DFT results

MgSe (space group R3m) (+2% uniaxial strain along [1-100]) was studied in SCAN+rVV10, where its computed E_g equals 3.25 eV. Measurements on unstrained MgSe (zinc blende, F-43m) find a band gap of 4.05 eV (300 K).

chalcostibite CuSbS2 (-0.8% isotropic strain within the (001) plane) was studied in DFT-PBEsol (remark: without LO-TO splitting), where its highest Γ-point phonon frequency equals 347 1/cm. Measurements on CuSbS2 (chalcostibite, Pnma) find a highest zone-centre phonon of 335 cm⁻¹ (film, Raman).

InGaSbP (space group P4/nmm) was studied in PET-MAD-S 1.6 (machine-learned potential), where its formation energy per atom equals 0.04 eV per atom.

CaCuZnAl (space group No. 160) was studied in vdW-DF3-opt2, where its formation energy per atom equals -0.27 eV per atom.